According to r2SCAN meta-GGA, IrCoMnSi (P21/m) has a net spin moment of 1.25 μB per atom.

According to r2SCAN meta-GGA, Na2ICl3 (P63/mmc) has a net spin moment of 0.00 μB per atom.

At the DFT (PBE) level, Al3Cr2O5(OH)5 (Cm) shows a net spin moment of 0.00 μB per atom.

At the r2SCAN meta-GGA level, Re2Mg2Si2C (I4/mmm) shows a net spin moment of 0.05 μB per atom.

According to HSE06 hybrid DFT, RaSrMo2O8 (P-3m1) has a net spin moment of 0.00 μB per atom.

At the r2SCAN+rVV10 level, NiFeZr2Sb2 (I-42d) shows a net spin moment of 0.00 μB per atom.

At the r2SCAN+rVV10 level, lanthanum monotelluride (P63/mmc) shows a net spin moment of 0.00 μB per atom.

At the r2SCAN+rVV10 level, UOBr (P4/nmm) shows a net spin moment of 0.00 μB per atom.

At the r2SCAN meta-GGA level, Zn6Sm2As7 (P3m1) (remark: 4f moments left out) shows a net spin moment of 0.00 μB per atom.

According to r2SCAN meta-GGA, SrEuZr2O6 (Cmmm) (remark: the magnetic order is undecided) has a net spin moment of 0.00 μB per atom.

According to r2SCAN+rVV10, PaRbSe3 (Pm-3m) has a net spin moment of 0.00 μB per atom.

At the r2SCAN+U level, CrPdNaF6 (R3) shows a net spin moment of 0.00 μB per atom.

At the r2SCAN+U level, Ni4KF12 (R-3) shows a net spin moment of 0.29 μB per atom.

According to DFT (PBE), Bi2OS2 (P4/nmm) has a net spin moment of 0.00 μB per atom.

At the r2SCAN+rVV10 level, cesium hexachlororuthenate(IV) (I4/mmm) shows a net spin moment of 0.00 μB per atom.

In experiments on Fe2NiGa (F-43m), the saturation moment per atom is 1.222 μB (inverse Heusler, Hg2CuTi type, SQUID magnetometry). At the r2SCAN meta-GGA level, Fe2NiGa (F-43m) shows a net spin moment of 1.33 μB per atom.